Relaxed structures from a DFT study of interstitial Pd in HfSiO4 (I41/amd)

They can include metastable forms and reference structures, such as a clean host or a free molecule. Learned potentials proposed many of the starting structures, and made any amorphous part.

A periodic cell (Hf42O168PdSi42, charge +3, atomic moments summing to 0.9 μB), relaxed in r2SCAN with forces of up to 0.11 eV/Å left:
253
Lattice="-13.1625 0 5.9708 -6.5812 -13.1625 0 3.2906 3.2906 14.927" pbc="T T T"
O -4.508 -8.237 0.342
Si -3.289 -4.914 0.741
O -6.712 -10.262 1.1
O -6.863 -12.725 1.232
O -9.856 -12.728 1.823
O -3.287 -6.129 1.823
O -3.294 -3.701 1.826
Si -6.77 -11.36 2.248
Si -6.583 -4.91 2.248
Hf -3.344 -1.641 2.254
O -5.365 -8.238 2.643
O -1.216 -1.695 2.628
O -7.796 -8.226 2.659
O -5.384 -1.628 2.661
O -11.949 -11.521 3.312
O -7.799 -4.921 3.327
O -5.364 -4.924 3.324
O -7.834 -11.408 3.409
Hf -9.914 -11.501 3.747
Si -6.575 -8.227 3.735
Hf -9.871 -4.938 3.732
Hf -3.292 -4.913 3.739
Si -6.602 -1.642 3.735
O -9.89 -9.444 4.145
O -9.876 -7.008 4.147
O -3.299 -6.993 4.139
O -3.292 -2.843 4.141
O -3.273 -0.416 4.142
O -9.904 -2.843 4.165
O -13.147 -9.457 4.804
O -6.535 -9.472 4.792
O -13.165 -7.031 4.805
O -6.58 -7.018 4.817
O -6.577 -2.855 4.818
O -6.598 -0.424 4.816
O -0.019 -0.378 4.771
Hf -13.123 -11.514 5.205
Si -9.873 -8.227 5.225
Hf -13.165 -4.993 5.195
Hf -6.577 -4.938 5.226
Si -9.841 -1.624 5.22
Si -3.267 -1.632 5.225
Hf -6.634 -11.505 5.318
O -15.2 -11.41 5.546
O -11.087 -11.525 5.642
O -11.097 -4.942 5.643
O -8.657 -4.941 5.639
O -4.504 -4.926 5.637
O -2.073 -4.922 5.632
O -8.669 -11.519 5.674
O -17.696 -11.553 5.891
O -15.24 -8.233 6.297
O -11.088 -8.233 6.307
O -8.649 -8.245 6.295
O -4.516 -8.203 6.311
O -8.654 -1.7 6.329
O -11.111 -1.578 6.304
O -4.486 -1.63 6.298
O -2.046 -1.636 6.296
Si -9.885 -11.525 6.743
Si -16.265 -11.361 6.706
Hf -13.16 -8.242 6.716
Hf -6.58 -8.207 6.729
Si -9.873 -4.981 6.709
Si -3.286 -4.927 6.718
Hf -13.337 -1.806 6.655
Hf -6.525 -1.655 6.704
O -13.17 -10.315 7.132
O -6.583 -10.304 7.142
O -13.165 -6.176 7.121
O -6.585 -6.146 7.131
O -13.158 -3.756 7.128
O -6.572 -3.715 7.132
O -6.599 0.422 7.133
O 0.008 0.44 7.139
Pd -11.516 0.198 7.464
O -9.588 0.436 7.722
O -9.885 -10.308 7.808
O -9.869 -6.177 7.801
O -3.291 -6.143 7.799
O -9.878 -3.756 7.796
O -3.283 -3.709 7.795
O -3.296 0.42 7.809
O -16.324 -10.265 7.856
Si -13.135 -11.526 8.216
Hf -16.448 -8.163 8.214
Hf -9.873 -8.248 8.21
Hf -3.295 -8.212 8.21
Si -13.161 -4.981 8.217
Si -6.577 -4.933 8.214
Hf -3.256 -1.647 8.221
Si 0.002 1.648 8.236
Hf -9.694 -1.806 8.274
O -14.382 -8.218 8.624
O -11.949 -8.238 8.621
O -7.798 -8.227 8.62
O -5.364 -8.218 8.629
O -7.728 -1.676 8.64
O -11.922 -1.584 8.624
O -5.323 -1.639 8.617
O -1.193 -1.64 8.619
O -18.5 -11.556 9.029
O -14.353 -11.523 9.309
O -11.932 -11.522 9.297
O -14.378 -4.939 9.287
O -11.938 -4.944 9.281
O -7.802 -4.924 9.287
O -5.363 -4.935 9.293
O -1.219 1.644 9.3
O 1.219 1.654 9.305
Si -13.163 -8.229 9.703
Si -6.584 -8.223 9.703
Hf -9.866 -4.991 9.725
Hf -3.286 -4.926 9.698
Si -13.191 -1.624 9.709
Si -6.505 -1.645 9.725
Si 0.021 -1.638 9.703
Hf -3.283 1.638 9.714
Hf -16.35 -11.449 9.78
O -9.875 -9.453 10.117
O -16.465 -9.423 10.137
O -9.878 -7.027 10.116
O -3.263 -7.001 10.126
O -9.83 -2.863 10.118
O -3.278 -2.856 10.117
O -9.851 -0.425 10.064
O -3.275 -0.428 10.123
O -13.172 -9.447 10.782
O -6.586 -9.436 10.787
O -13.161 -7.008 10.778
O -6.591 -7.008 10.785
O -6.547 -2.859 10.793
O -13.131 -2.844 10.763
O -6.553 -0.42 10.784
O 0.016 -0.424 10.782
Si -16.463 -8.194 11.207
Si -9.887 -8.242 11.195
Si -3.267 -8.218 11.195
Hf -13.162 -4.939 11.195
Hf -6.573 -4.932 11.199
Si -9.86 -1.619 11.19
Si -3.279 -1.643 11.202
Hf -6.547 1.65 11.219
Hf -0.002 1.648 11.198
O -17.674 -11.513 11.556
O -15.249 -11.499 11.613
O -11.082 -4.932 11.596
O -8.654 -4.946 11.604
O -4.503 -4.919 11.606
O -2.066 -4.914 11.601
O -4.502 1.647 11.611
O -2.073 1.652 11.613
O 2.072 1.673 11.622
O -11.088 -1.618 12.246
O -15.244 -8.207 12.275
O -11.101 -8.229 12.271
O -8.671 -8.226 12.273
O -4.501 -8.211 12.272
O -8.647 -1.616 12.265
O -4.498 -1.638 12.281
O -2.066 -1.642 12.282
Si -16.482 -11.505 12.691
Hf -13.172 -8.22 12.681
Hf -6.623 -8.219 12.666
Si -9.87 -4.928 12.685
Si -3.283 -4.903 12.674
Hf -13.144 -1.655 12.701
Hf -6.572 -1.643 12.699
Hf 0.001 -1.646 12.683
Si -3.289 1.654 12.692
O -13.169 -10.297 13.101
O -6.605 -10.29 13.104
O -6.574 -6.152 13.103
O -13.162 -6.145 13.091
O -13.153 -3.715 13.089
O -6.587 -3.715 13.099
O -6.587 0.438 13.1
O -0.029 0.431 13.095
O -3.282 -6.132 13.745
O -16.486 -10.288 13.761
O -9.886 -10.292 13.766
O -9.877 -6.143 13.763
O -9.868 -3.704 13.754
O -3.283 -3.703 13.773
O -9.898 0.439 13.76
O -3.296 0.44 13.771
Hf -3.396 -8.157 14.104
Hf -9.886 -8.217 14.169
Si -13.159 -4.93 14.174
Si -6.583 -4.93 14.178
Hf -9.86 -1.637 14.179
Hf -3.288 -1.62 14.181
Si -0.073 1.647 14.162
Si -6.599 1.651 14.182
O -14.386 -8.225 14.58
O -11.948 -8.222 14.584
O -7.816 -8.223 14.585
O -5.393 -8.227 14.575
O -11.933 -1.641 14.584
O -7.794 -1.635 14.595
O -5.362 -1.636 14.598
O -1.214 -1.636 14.593
O 1.15 1.619 15.246
O -14.374 -4.928 15.255
O -11.945 -4.929 15.256
O -7.796 -4.932 15.26
O -5.364 -4.917 15.257
O -7.813 1.65 15.265
O -5.387 1.651 15.267
O -1.255 1.659 15.269
Si -13.169 -8.224 15.647
Si -6.613 -8.222 15.668
Hf -9.872 -4.927 15.663
Hf -3.299 -4.868 15.667
Si -6.58 -1.637 15.676
Hf -9.88 1.654 15.678
Hf -3.322 1.655 15.668
O -16.431 -9.437 16.097
O -9.869 -9.442 16.073
O -9.86 -7.003 16.072
O -9.867 -2.855 16.079
O -3.289 -2.837 16.095
O -9.867 -0.414 16.091
O -3.294 -0.409 16.093
O -13.172 -9.434 16.744
O -13.166 -7.014 16.741
O -6.577 -7.01 16.75
O -13.152 -2.855 16.752
O -6.579 -2.852 16.759
O -6.586 -0.422 16.763
Si -9.861 -8.222 17.137
Hf -13.165 -4.915 17.148
Hf -6.587 -4.924 17.163
Si -9.87 -1.641 17.159
Hf -6.596 1.637 17.156
O -11.098 -4.955 17.58
O -8.657 -4.937 17.571
O -8.652 1.672 17.607
O -4.532 1.653 17.59
O -11.077 -8.228 18.208
O -11.083 -1.655 18.245
O -8.659 -1.645 18.25
O -15.236 -8.226 18.299
Hf -13.113 -8.214 18.564
Si -9.873 -4.953 18.647
Si -9.878 1.671 18.667
O -13.21 -6.182 19.09
O -13.162 -3.728 19.066
O -6.558 2.912 19.112
O -9.908 0.426 19.736
O -9.889 2.866 19.791
Si -13.171 -4.938 20.147
O -11.939 -1.631 20.565

A periodic cell (Hf16O64PdSi16, charge +4), relaxed in r2SCAN with forces of up to 0.36 eV/Å left:
97
Lattice="6.5812 -6.5812 5.9708 6.5812 6.5812 5.9708 -6.5812 -6.5812 5.9708" pbc="T T T"
Pd 1.595 0.191 1.516
O -1.217 -1.692 2.636
O 1.262 -1.433 2.681
Si -0.038 -1.609 3.739
Hf 3.428 1.71 3.79
O 3.324 -0.409 4.125
O 3.303 -2.848 4.167
O 0.072 -2.866 4.748
O -0.014 -0.434 4.863
Hf 0.045 -4.919 5.184
Si 3.291 -1.607 5.239
O -2.064 -4.855 5.529
O 4.473 -4.931 5.646
O 2.049 1.654 5.555
O 4.506 1.708 5.636
O 2.065 -4.917 5.659
O -4.588 -5.033 6.073
O 2.072 -1.627 6.308
O 4.509 -1.601 6.301
Hf 6.337 4.849 6.59
Si -3.071 -4.807 6.741
Hf 0.012 -1.656 6.743
Hf 6.586 -1.541 6.692
Si 3.248 1.67 6.674
Si 3.275 -4.926 6.753
O 6.318 -6.224 7.072
O -0.024 -6.112 7.144
O -0.007 -3.708 7.099
O 6.586 0.496 7.08
O 6.649 2.905 7.142
O 6.448 -3.609 7.206
O 3.243 -6.16 7.802
O -3.002 -6.148 7.772
O -3.099 -3.672 7.848
O 3.342 -3.714 7.839
O 3.249 0.458 7.759
O 3.257 2.879 7.766
Hf 3.274 -8.203 8.237
Si 0.037 -4.886 8.214
Hf 3.281 -1.626 8.194
Si 6.619 1.665 8.192
Hf -3.117 -8.359 8.32
O -1.214 -1.619 8.606
O 1.225 -1.647 8.624
O 5.341 -1.517 8.598
O 7.813 -1.468 8.551
O -1.154 -8.253 8.692
O 1.235 -8.197 8.655
Si 6.49 -4.267 8.65
O 7.929 -5.066 8.921
O -1.165 -4.912 9.314
O 1.24 -4.889 9.292
O 5.397 1.634 9.252
O 7.806 1.602 9.304
O 5.347 -5.104 9.381
Si 6.599 -1.599 9.6
Hf 3.354 1.667 9.567
Hf 3.277 -4.937 9.737
Si -0.004 -1.609 9.676
Hf 9.866 1.628 9.731
Si 0.066 -8.225 9.773
O 6.686 -3.217 10.049
O 3.26 -9.471 10.13
O 3.305 -7.015 10.119
O 9.78 -2.84 10.093
O 3.307 -0.353 10.14
O 9.841 -0.411 10.13
O 3.269 -2.82 10.168
O 0.046 -9.429 10.847
O 0.027 -6.977 10.787
O -0.046 -2.836 10.762
O -0.038 -0.399 10.755
O 6.559 -0.614 10.866
Hf -0.121 -11.482 11.234
Si 3.306 -8.233 11.195
Hf 0.036 -4.92 11.191
Si 3.326 -1.576 11.199
Si 9.753 -1.638 11.176
Hf 6.501 -5.06 11.368
O 2.079 -4.932 11.612
O 4.503 -4.883 11.674
O 2.1 -8.239 12.281
O 4.539 -8.223 12.253
O 4.512 -1.707 12.316
O 8.557 -1.685 12.264
O 10.964 -1.667 12.262
O 2.03 -1.438 12.29
Si 3.265 -4.924 12.714
Hf 6.592 -1.549 12.825
O 6.608 -3.686 13.078
O 6.607 -6.123 13.183
O 3.324 -6.122 13.792
O 3.215 -3.705 13.791
Hf 3.312 -8.162 14.157
Si 6.616 -4.87 14.242
O 5.365 -4.839 15.283
O 7.814 -4.88 15.359

A periodic cell (Hf16O64PdSi16), relaxed in r2SCAN with forces of up to 0.14 eV/Å left:
97
Lattice="6.5812 -6.5812 5.9708 6.5812 6.5812 5.9708 -6.5812 -6.5812 5.9708" pbc="T T T"
O -1.201 -1.647 2.636
O 1.23 -1.635 2.646
Si 0.009 -1.636 3.721
Hf 3.355 1.635 3.721
O 3.299 -2.856 4.14
O 3.296 -0.424 4.141
O 0.004 -2.853 4.801
O 0.005 -0.428 4.81
Hf 0.026 -4.92 5.213
Si 3.276 -1.636 5.212
O -4.434 -5.229 5.526
O -2.029 -4.991 5.579
O 4.515 -4.957 5.594
O 2.093 -4.924 5.623
O 2.093 1.663 5.627
O 4.52 1.678 5.622
O 2.066 -1.646 6.29
O 4.487 -1.617 6.291
Si -3.214 -5.045 6.681
Si 3.316 -4.934 6.694
Hf 0.009 -1.636 6.702
Hf 6.518 -1.535 6.688
Si 3.304 1.663 6.705
Hf 6.602 4.95 6.703
O 0.019 -6.144 7.129
O 6.601 -6.148 7.109
O 0.029 -3.711 7.128
O 6.321 -3.724 7.139
O 6.546 0.493 7.098
O 6.619 2.898 7.116
O -3.253 -6.215 7.798
O 3.313 -6.152 7.764
O -2.83 -3.838 7.844
O 3.324 -3.718 7.772
O 3.307 0.439 7.775
O 3.306 2.873 7.791
Hf -3.28 -8.24 8.201
Hf 3.306 -8.22 8.199
Si 6.574 -4.956 8.213
Si 0.034 -4.93 8.206
Hf 3.304 -1.649 8.197
Si 6.6 1.689 8.197
O -1.203 -8.247 8.61
O 1.231 -8.201 8.621
O -1.175 -1.607 8.611
O 1.244 -1.639 8.613
O 5.375 -1.603 8.606
O 7.799 -1.456 8.624
O -1.145 -4.974 9.327
O 5.375 -4.971 9.308
O 7.797 -4.965 9.305
O 1.26 -4.927 9.274
O 5.387 1.682 9.267
O 7.819 1.656 9.27
Si 0.01 -8.223 9.692
Hf 3.318 -4.933 9.684
Si 0.034 -1.637 9.69
Si 6.587 -1.592 9.692
Hf 3.314 1.619 9.679
Hf 9.891 1.664 9.694
O 3.26 -9.439 10.146
O 3.366 -6.996 10.056
O 3.308 -2.879 10.101
O 9.868 -2.842 10.082
O 3.347 -0.469 10.058
O 9.907 -0.413 10.122
O 6.607 -2.84 10.738
O 0.035 -9.433 10.784
O -0.05 -6.994 10.759
O 0.02 -2.855 10.76
O 0 -0.427 10.766
O 6.571 -0.404 10.798
Hf 0.006 -11.539 11.153
Si 3.303 -8.172 11.172
Hf 0.029 -4.917 11.179
Hf 6.601 -4.926 11.178
Si 3.312 -1.656 11.171
Si 9.884 -1.645 11.188
O 2.095 -4.947 11.605
O 4.527 -4.922 11.604
O 2.053 -7.904 12.189
O 2.089 -1.651 12.244
O 4.502 -8.207 12.273
O 4.523 -1.653 12.255
O 11.104 -1.658 12.259
O 8.667 -1.639 12.262
Si 3.314 -4.921 12.677
Hf 6.591 -1.631 12.673
Pd 1.867 -9.939 13.089
O 6.598 -6.14 13.087
O 6.598 -3.704 13.075
O 3.36 -6.11 13.79
O 3.296 -3.706 13.753
Hf 3.365 -8.14 14.207
Si 6.599 -4.917 14.155
O 5.391 -4.911 15.247
O 7.812 -4.912 15.232

A periodic cell (Hf16O64PdSi16), relaxed in r2SCAN with forces of up to 0.25 eV/Å left:
97
Lattice="6.5812 -6.5812 5.9708 6.5812 6.5812 5.9708 -6.5812 -6.5812 5.9708" pbc="T T T"
O -1.182 -1.666 2.626
O 1.234 -1.625 2.633
Si 0.024 -1.637 3.711
Hf 3.252 1.638 3.715
O 3.279 -2.862 4.123
O 3.295 -0.433 4.127
O 0.01 -2.851 4.78
O -0.005 -0.418 4.786
Hf -0.054 -4.912 5.188
Si 3.286 -1.65 5.207
O 2.058 -4.964 5.641
O -4.542 -4.933 5.618
O -2.134 -4.901 5.576
O 4.496 -4.885 5.576
O 2.057 1.642 5.627
O 4.489 1.619 5.628
O 2.066 -1.651 6.282
O 4.495 -1.641 6.295
Si -3.321 -4.934 6.69
Si 3.314 -4.928 6.685
Hf -0.005 -1.61 6.693
Hf 6.574 -1.642 6.699
Si 3.276 1.609 6.7
Hf 6.581 4.951 6.698
O -0.383 -6.033 7.041
O 6.551 -6.143 7.119
O 6.563 -3.711 7.129
O -0.053 -3.648 7.079
O 6.574 0.429 7.108
O 6.58 2.863 7.118
O 3.572 -6.166 7.727
O -3.314 -6.153 7.768
O -3.31 -3.72 7.769
O 3.276 -3.733 7.786
O 3.258 0.4 7.78
O 3.323 2.811 7.79
Pd 1.431 -6.524 8.113
Hf 3.37 -8.323 8.195
Hf -3.291 -8.226 8.191
Si 6.56 -4.928 8.199
Si -0.117 -4.805 8.199
Hf 3.279 -1.651 8.192
Si 6.576 1.64 8.191
O -1.205 -8.237 8.593
O -1.226 -1.634 8.615
O 1.207 -1.63 8.616
O 5.356 -1.627 8.611
O 7.793 -1.64 8.6
O 1.247 -8.604 8.692
O -1.282 -4.868 9.313
O 5.363 -4.897 9.301
O 7.78 -4.939 9.271
O 1.126 -4.607 9.347
O 5.357 1.628 9.267
O 7.787 1.644 9.275
Si -0.008 -8.275 9.697
Hf 3.302 -4.906 9.711
Si -0.012 -1.625 9.694
Si 6.579 -1.633 9.681
Hf 3.269 1.637 9.685
Hf 9.858 1.64 9.684
O 3.362 -9.453 10.109
O 3.326 -7.011 10.101
O 3.3 -2.852 10.099
O 9.866 -2.874 10.074
O 3.279 -0.427 10.104
O 9.865 -0.439 10.118
O 0.026 -7.012 10.736
O -0.084 -9.447 10.818
O 6.566 -2.857 10.753
O -0.04 -2.814 10.806
O -0.012 -0.403 10.765
O 6.595 -0.429 10.776
Hf -0.02 -11.508 11.179
Si 3.305 -8.228 11.179
Hf -0.024 -4.897 11.192
Hf 6.564 -4.931 11.176
Si 9.868 -1.678 11.173
Si 3.276 -1.642 11.177
O 2.063 -4.953 11.59
O 4.487 -4.937 11.593
O 2.069 -8.244 12.237
O 8.654 -1.755 12.246
O 11.089 -1.698 12.249
O 4.507 -8.211 12.271
O 4.486 -1.665 12.255
O 2.062 -1.643 12.252
Hf 6.537 -1.683 12.641
Si 3.271 -4.944 12.677
O 6.521 -3.737 13.046
O 6.576 -6.146 13.084
O 3.27 -3.721 13.747
O 3.275 -6.159 13.756
Hf 3.286 -8.233 14.16
Si 6.562 -4.926 14.157
O 5.347 -4.932 15.23
O 7.779 -4.914 15.234

A periodic cell (Hf16O64PdSi16, charge -4), relaxed in r2SCAN with forces of up to 0.25 eV/Å left:
97
Lattice="6.5812 -6.5812 5.9708 6.5812 6.5812 5.9708 -6.5812 -6.5812 5.9708" pbc="T T T"
O 1.154 -1.589 2.623
O -1.269 -1.618 2.678
Si -0.031 -1.617 3.723
Hf 3.288 1.635 3.725
O 3.268 -0.43 4.131
O 3.162 -2.862 4.157
O 0.043 -2.862 4.775
O 0.002 -0.426 4.807
Hf 0.011 -4.992 5.221
Si 3.275 -1.638 5.204
O -2.08 -4.949 5.601
O 2.102 1.603 5.608
O 4.51 1.617 5.598
O -4.499 -4.909 5.675
O 2.067 -4.876 5.731
O 4.526 -4.886 5.683
O 2.084 -1.62 6.303
O 4.517 -1.63 6.253
Si -3.273 -4.938 6.718
Si 3.315 -4.914 6.741
Hf 0.004 -1.703 6.673
Hf 6.604 -1.528 6.703
Si 3.303 1.645 6.688
Hf 6.562 4.944 6.702
O 6.373 2.911 7.038
O 0.032 -6.139 7.133
O -0.054 -3.738 7.076
O 6.732 0.515 7.096
O 6.584 -6.087 7.201
O 6.592 -3.637 7.169
O -3.285 -6.137 7.808
O 3.304 -6.146 7.801
O -3.262 -3.716 7.785
O 3.378 -3.705 7.818
O 3.316 0.434 7.775
O 3.308 2.871 7.754
O 8.552 2.481 7.927
Hf -3.357 -8.268 8.184
Hf 3.263 -8.216 8.185
Si 0.008 -4.915 8.191
Hf 3.283 -1.667 8.196
Si 6.912 1.767 8.183
Si 6.593 -4.863 8.251
O 1.223 -8.214 8.614
O 1.302 -1.955 8.577
O -1.23 -1.79 8.573
O 7.813 -1.607 8.621
O 5.376 -1.517 8.56
O -1.21 -8.054 8.66
O 1.232 -4.887 9.246
O 5.496 1.759 9.222
O -1.206 -4.91 9.272
O 5.364 -4.903 9.29
O 7.819 -4.88 9.301
Si 0.071 -1.4 9.602
O 7.747 1.211 9.551
Hf 9.801 1.63 9.625
Si 0.023 -8.16 9.702
Si 6.569 -1.6 9.66
Hf 3.383 1.661 9.657
Hf 3.315 -4.939 9.754
O 3.288 -9.457 10.093
O 3.218 -7.043 10.077
O 9.854 -2.88 10.133
O 3.414 -2.831 10.131
O 9.957 -0.453 10.096
O 3.21 -0.415 10.069
O 6.508 -2.86 10.653
O 0.004 -2.735 10.712
O -0.009 -9.389 10.772
O 0.051 -6.946 10.784
O 6.499 -0.475 10.821
O 0.034 -0.429 11.018
Si 3.279 -8.236 11.167
Hf 0.02 -4.79 11.169
Si 3.31 -1.603 11.185
Si 9.882 -1.644 11.181
Hf 0.014 -11.474 11.285
Hf 6.538 -4.876 11.285
O 4.435 -5.122 11.515
O 2.086 -4.845 11.514
O 4.518 -8.255 12.207
O 8.651 -1.586 12.233
O 4.51 -1.363 12.223
O 2.076 -8.269 12.252
O 2.102 -1.697 12.276
O 11.062 -1.633 12.292
Hf 6.558 -1.676 12.634
Si 3.215 -4.805 12.775
O 6.756 -3.625 12.904
O 6.604 -6.172 13.016
O 3.249 -6.228 13.712
Pd 4.773 -3.683 13.9
Hf 3.332 -8.21 14.16
Si 6.74 -5.925 14.627
O 7.896 -4.954 15.296
O 5.482 -5.181 15.434

A periodic cell (Hf42O168PdSi42, charge -4), relaxed in r2SCAN:
253
Lattice="-13.1625 0 5.9708 -6.5812 -13.1625 0 3.2906 3.2906 14.927" pbc="T T T"
O -4.396 -8.108 0.3
Si -3.321 -4.935 0.752
O -6.565 -12.736 1.145
O -6.536 -10.303 1.143
O -9.861 -12.743 1.792
O -3.26 -6.149 1.833
O -3.302 -3.719 1.833
Si -6.571 -11.519 2.224
Si -6.57 -4.921 2.225
Hf -3.286 -1.656 2.23
O -7.774 -8.244 2.607
O -5.362 -1.656 2.644
O -5.374 -8.23 2.656
O -1.206 -1.642 2.651
O -11.939 -11.554 3.276
O -7.801 -11.526 3.278
O -7.773 -4.892 3.305
O -5.352 -4.941 3.303
Hf -9.879 -11.564 3.688
Si -6.613 -8.233 3.727
Hf -9.864 -4.953 3.663
Hf -3.291 -4.95 3.742
Si -6.578 -1.648 3.727
O -9.727 -6.896 3.951
O -9.869 -9.455 4.058
O -9.817 -2.801 4.111
O -3.299 -0.482 4.071
O -3.328 -6.99 4.191
O -3.287 -2.882 4.154
O -13.199 -9.532 4.766
O -6.617 -9.455 4.809
O -6.573 -7.016 4.812
O -6.566 -2.869 4.802
O 0.056 -0.453 4.805
O -6.605 -0.447 4.813
O -14.513 -7.437 4.962
Pd -11.706 -6.952 4.964
Hf -13.128 -11.505 5.231
Hf -6.605 -11.547 5.21
Hf -13.229 -4.965 5.226
Hf -6.592 -4.945 5.214
Si -9.856 -1.618 5.213
Si -3.287 -1.642 5.207
O -8.578 -11.838 5.595
O -11.111 -11.73 5.599
O -17.661 -11.49 5.635
O -4.516 -4.916 5.645
O -15.237 -11.512 5.673
Si -9.784 -9.241 5.675
O -8.62 -4.914 5.655
O -2.078 -4.925 5.662
O -11.066 -4.762 5.664
O -4.518 -8.229 6.332
O -11.075 -1.641 6.295
O -8.649 -1.647 6.308
O -4.501 -1.627 6.288
O -2.065 -1.63 6.279
O -8.627 -8.275 6.366
O -11.026 -8.491 6.496
Si -9.82 -11.308 6.622
O -15.323 -8.703 6.597
Si -16.461 -11.517 6.737
Hf -13.267 -8.254 6.659
Hf -6.617 -8.223 6.738
Si -9.846 -4.908 6.716
Si -3.303 -4.899 6.729
Hf -13.151 -1.658 6.702
Hf -6.578 -1.639 6.705
O -13.095 -10.343 7.142
O -6.625 -10.309 7.137
O -6.575 -6.148 7.143
O -6.574 -3.71 7.139
O -13.323 -6.148 7.159
O -13.19 -3.707 7.16
O -6.611 0.39 7.172
O 0.06 0.418 7.153
O -9.887 -6.13 7.8
O -3.309 -6.124 7.801
O -9.828 -3.709 7.824
O -3.298 -3.676 7.794
O -9.87 0.397 7.785
O -3.276 0.519 7.761
O -16.598 -10.386 7.899
O -9.837 -10.322 8.04
Si -13.16 -11.536 8.223
Hf -16.471 -8.273 8.221
Hf -3.304 -8.202 8.216
Si -13.2 -4.938 8.221
Si -6.58 -4.927 8.216
Hf -9.861 -1.645 8.203
Hf -3.288 -1.53 8.169
Si 0.008 1.643 8.219
Hf -9.905 -8.213 8.301
O -5.366 -8.229 8.646
O -11.935 -1.662 8.611
O -7.797 -1.656 8.631
O -5.356 -1.627 8.619
O -1.217 -1.605 8.605
O -14.429 -8.186 8.748
O -11.948 -8.161 8.711
O -7.799 -8.193 8.678
O -18.548 -11.558 9.308
O -14.394 -11.499 9.293
O -11.97 -11.541 9.336
O -14.386 -4.909 9.337
O -11.96 -4.946 9.284
O -7.795 -4.934 9.299
O -5.367 -4.923 9.298
O -1.18 1.62 9.329
O 1.234 1.689 9.289
Hf -16.474 -11.518 9.718
Hf -9.868 -11.504 9.705
Si -13.177 -8.194 9.743
Si -6.576 -8.212 9.73
Hf -9.879 -4.92 9.701
Hf -3.283 -4.901 9.701
Si -13.147 -1.658 9.692
Si -6.573 -1.634 9.694
Si 0.001 -1.621 9.685
O -3.303 -6.994 10.109
O -9.881 -2.857 10.124
O -3.278 -2.845 10.114
O -9.876 -0.429 10.114
O -3.292 -0.417 10.089
O -16.482 -9.449 10.162
O -9.876 -9.415 10.219
O -9.87 -6.966 10.168
O -13.155 -9.42 10.823
O -6.574 -9.426 10.811
O -13.165 -6.989 10.845
O -6.561 -6.993 10.805
O -13.153 -2.867 10.776
O -6.571 -2.85 10.773
O -6.59 -0.42 10.778
O 0.025 -0.414 10.772
Hf -13.162 -11.492 11.197
Si -16.472 -8.216 11.216
Si -9.871 -8.181 11.248
Si -3.278 -8.2 11.197
Hf -13.167 -4.928 11.214
Hf -6.575 -4.919 11.213
Si -9.874 -1.639 11.195
Si -3.289 -1.625 11.175
Hf 0.005 1.653 11.204
O -17.67 -11.511 11.619
O -15.233 -11.504 11.619
O -2.092 -4.962 11.566
O -11.087 -4.91 11.619
O -8.65 -4.91 11.617
O -4.506 -4.914 11.617
O -4.514 1.655 11.632
O -2.063 1.654 11.626
O 2.082 1.658 11.614
O -4.509 -1.618 12.245
O -15.248 -8.206 12.293
O -11.088 -8.178 12.32
O -8.642 -8.175 12.306
O -4.494 -8.203 12.277
O -11.084 -1.638 12.275
O -8.649 -1.631 12.255
O -2.082 -1.581 12.26
Si -16.453 -11.498 12.69
Hf -13.169 -8.202 12.711
Hf -6.57 -8.2 12.707
Si -9.866 -4.911 12.702
Si -3.267 -4.919 12.679
Hf -0.013 -1.671 12.676
Hf -13.157 -1.633 12.678
Hf -6.58 -1.621 12.668
Si -3.287 1.667 12.691
O -13.172 -10.273 13.113
O -6.571 -10.283 13.114
O -13.167 -6.13 13.122
O -6.556 -6.123 13.106
O -13.168 -3.701 13.099
O -6.567 -3.69 13.095
O -0.004 0.446 13.088
O -6.574 0.461 13.089
O -3.272 -3.686 13.734
O -16.449 -10.281 13.771
O -9.859 -10.275 13.763
O -9.866 -6.135 13.766
O -3.252 -6.132 13.763
O -9.862 -3.681 13.754
O -9.869 0.447 13.761
O -3.293 0.452 13.77
Hf -9.874 -8.197 14.201
Hf -3.271 -8.206 14.177
Si -13.158 -4.908 14.193
Si -6.541 -4.902 14.198
Hf -9.871 -1.634 14.182
Hf -3.29 -1.63 14.162
Si 0.005 1.65 14.176
Si -6.579 1.668 14.181
O -5.36 -1.596 14.543
O -7.795 -1.546 14.544
O -14.391 -8.2 14.607
O -11.963 -8.22 14.603
O -7.785 -8.213 14.594
O -5.351 -8.213 14.586
O -11.948 -1.647 14.579
O -1.254 -1.616 14.61
O -14.389 -4.91 15.246
O -11.941 -4.907 15.25
O -7.781 -4.905 15.229
O -5.301 -4.901 15.23
O -5.355 1.685 15.246
O -1.213 1.646 15.253
O 1.22 1.645 15.258
O -7.798 1.662 15.253
Si -6.577 -1.572 15.62
Si -13.173 -8.207 15.688
Si -6.567 -8.203 15.672
Hf -9.839 -4.931 15.731
Hf -3.209 -4.915 15.656
Hf -9.866 1.663 15.673
Hf -3.289 1.657 15.666
O -16.445 -9.422 16.095
O -9.869 -9.449 16.078
O -9.92 -7.042 16.053
O -9.817 -2.81 16.074
O -3.29 -2.84 16.068
O -9.945 -0.396 16.054
O -3.288 -0.412 16.076
O -6.62 -2.807 16.634
O -6.561 -7.008 16.744
O -13.177 -2.836 16.722
O -6.518 -0.36 16.691
O -13.173 -9.426 16.756
O -13.171 -6.987 16.757
Si -9.883 -8.23 17.161
Hf -13.143 -4.904 17.187
Hf -6.616 -4.859 17.248
Si -9.849 -1.596 17.16
Hf -6.57 1.674 17.181
O -8.72 -5.082 17.483
O -11.076 -4.883 17.506
O -8.652 1.669 17.571
O -4.492 1.665 17.562
O -11.097 -8.261 18.234
O -15.224 -8.19 18.245
O -11.071 -1.668 18.244
O -8.61 -1.369 18.154
Hf -13.135 -8.153 18.685
Si -9.859 1.655 18.662
Si -9.955 -4.81 18.769
O -13.388 -3.684 19.003
O -13.047 -6.091 19.064
O -6.578 2.912 19.087
O -9.859 2.886 19.726
O -9.871 0.46 19.759
Si -12.852 -4.832 20.155
O -12.014 -1.596 20.541
